Simulation summary

1. TaGa [P63/mmc, #194]: DFT (PBE) (remark: doubtful) average DOS within approximately ±0.2 eV of the Fermi level 0.278 states/eV per atom
2. Ta [Im-3m]: DFT (PBEsol) average DOS within approximately ±0.2 eV of the Fermi level 1.305 states/eV per atom, mean carrier speed at the Fermi energy 6.117 10⁵ m/s
3. rock-salt scandium bismuthide [Fm-3m, #225]: r2SCAN meta-GGA average DOS within approximately ±0.2 eV of the Fermi level 0.153 states/eV per atom, mean carrier speed at the Fermi energy 6.227 10⁵ m/s
4. beta-manganese dioxide, ε = +2.25% along [110], all other strain components zero: DFT (PBEsol) average DOS within approximately ±0.2 eV of the Fermi level 0.247 states/eV per atom, largest on-site spin moment 2.196 μ_B, σ_uniaxial (tensile > 0) 10.74 GPa [measured: unstrained MnO2 (P42/mnm): ordered moment = 2.34 μB (for Mn)]
5. SnTiSSe3, 2D form, uniaxial ε = +3% along the shortest lattice translation: DFT-LDA average DOS within approximately ±0.2 eV of the Fermi level 0.242 states/eV per atom, total energy per atom referenced to zero strain 6.155 meV/atom, uniaxial stress (tension positive) 1.539 N/m
6. HTaS3 [R3m, #160], at 2 GPa: AM05 average DOS within approximately ±0.2 eV of the Fermi level 0.401 states/eV per atom
7. B2 CoAl [Pm-3m]: DFT (PBEsol) average DOS within approximately ±0.2 eV of the Fermi level 0.406 states/eV per atom, mean carrier speed at the Fermi energy 2.956 10⁵ m/s, temperature of fusion (T_fus) 2207 K [measured: melting point = 1650 °C (solidus)]
8. NbVSr2O6 [P4/mmm, #123]: PBE+U average DOS within approximately ±0.2 eV of the Fermi level 0.107 states/eV per atom, spin polarisation near the Fermi level 94.07 %, largest on-site spin moment 1.770 μ_B
9. Mn2Nb2TaSc [Imm2, #44]: RPBE average DOS within approximately ±0.2 eV of the Fermi level 0.715 states/eV per atom
10. Bi2AlIn [Amm2, #38]: r2SCAN meta-GGA average DOS within approximately ±0.2 eV of the Fermi level 0.362 states/eV per atom, mean carrier speed at the Fermi energy 9.034 10⁵ m/s, G_VRH 22.81 GPa, E_Hill 57.78 GPa, Voigt-Reuss-Hill Poisson ratio ν_VRH 0.266, longitudinal wave velocity of the polycrystalline aggregate 2.958 km s⁻¹
11. Fe4CdP4S [I4/mmm, #139]: DFT (PBEsol) average DOS within approximately ±0.2 eV of the Fermi level 0.705 states/eV per atom, spin polarisation near the Fermi level -15.93 %, largest on-site spin moment 0.885 μ_B
12. AgO (silver(I,III) oxide) [P42/mmc, #131], +1.6% biaxial strain parallel to (001), zero out-of-plane strain: DFT (PBE) average DOS within approximately ±0.2 eV of the Fermi level 0.436 states/eV per atom, mean carrier speed at the Fermi energy 3.603 10⁵ m/s, total energy per atom referenced to zero strain 4.647 meV/atom, average of the two in-plane principal stresses (tension taken as positive) 2.855 GPa
13. HfTe2 (hafnium ditelluride) [P-3m1, #164]: LDA (VWN) average DOS within approximately ±0.2 eV of the Fermi level 0.309 states/eV per atom, mean carrier speed at the Fermi energy 5.213 10⁵ m/s
14. Pt5La [P6/mmm, #191]: DFT (PBEsol) average DOS within approximately ±0.2 eV of the Fermi level 0.720 states/eV per atom
15. In2AsN [P-4m2, #115], -3% biaxial strain parallel to (001), zero out-of-plane strain: r2SCAN+rVV10 (remark: doubtful) average DOS within approximately ±0.2 eV of the Fermi level 0.117 states/eV per atom
16. MoNbS2Se2 [P3m1, #156], (0001)-plane biaxial strain: +0.8%: PBE+D3(BJ) average DOS within approximately ±0.2 eV of the Fermi level 0.477 states/eV per atom, total energy per atom referenced to zero strain 1.489 meV/atom, average of the two in-plane principal stresses (tension taken as positive) 1.774 GPa
17. β1-divanadium hydride: DFT (PBEsol) average DOS within approximately ±0.2 eV of the Fermi level 0.732 states/eV per atom, mean carrier speed at the Fermi energy 3.339 10⁵ m/s
18. Ni2GeSi [P21/m]: DFT (PBE) average DOS within approximately ±0.2 eV of the Fermi level 0.291 states/eV per atom
19. Ag6InSn [P4/mmm], +3% biaxial strain in the (001) plane: LAK average DOS within approximately ±0.2 eV of the Fermi level 0.294 states/eV per atom
20. TaSSe, 2D form, +2% in-plane biaxial strain: DFT (PBEsol) average DOS within approximately ±0.2 eV of the Fermi level 0.808 states/eV per atom, total energy per atom referenced to zero strain 11.06 meV/atom, average in-plane stress (tensile positive) 2.788 N/m
21. cubic perovskite bismuth ferrite: DFT (PBE) average DOS within approximately ±0.2 eV of the Fermi level 0.526 states/eV per atom, spin polarisation near the Fermi level -61.85 %, largest on-site spin moment 2.403 μ_B [measured: BiFeO3 (rhombohedrally distorted perovskite, R3c): ordered moment = 4.11 μB (single crystal, for Fe)]
22. Au3Ge [Fm-3m, #225], at 15 GPa: SCAN average DOS within approximately ±0.2 eV of the Fermi level 0.154 states/eV per atom, mean carrier speed at the Fermi energy 13.63 10⁵ m/s
23. HgInS2 [P63/mmc]: PW91 average DOS within approximately ±0.2 eV of the Fermi level 0.261 states/eV per atom
24. NaCl-type cerium monocarbide, at the lattice parameters of CeN: DFT-LDA average DOS within approximately ±0.2 eV of the Fermi level 0.883 states/eV per atom